Calculated properties

formula & symmetry & method & E$_{form}$ [eV/atom] & expt. \\
\hline
monoclinic gallium telluride & C2/m, monoclinic & MS2 & -0.34 & formation enthalpy -78 kJ/mol (298 K, calorimetry) \\
XA-type CoFe$_2$Si & - & vdW-DF-cx & -0.39 & - \\
HoRh2 & Fd-3m & vdW-DF-cx & -0.76 & - \\
orthorhombic In$_2$La$_2$BaS$_7$ & Pbam, orthorhombic & revPBE+D3 & -1.68 & - \\
cubic In$_3$Gd & Pm$\bar{3}$m, cubic & r²SCAN+rVV10 & -0.55 & - \\
cubic sodium molybdate & - & optB86b-vdW & -2.20 & formation enthalpy -1468 kJ/mol (298.15 K, solution calorimetry) \\
Pb2MnO4 & P-421c & r²SCAN+D4 & -1.66 & - \\
C15 Pt$_2$La & - & PET-OMat (a learned potential that was trained on PBE), at its own relaxed structure and not DFT's & -1.08 & - \\
La3Te4 & I-43d & hybrid DFT (HSE06) & -1.84 & - \\
ferroelectric sodium nitrite & - & RPBE & -0.78 & formation enthalpy -358.65 kJ/mol (298 K) \\
Nb2AlC MAX phase & P63/mmc & SCAN & -0.59 & - \\
orthorhombic barium zinc oxysulfide & Cmcm, orthorhombic & B3LYP & -2.02 & - \\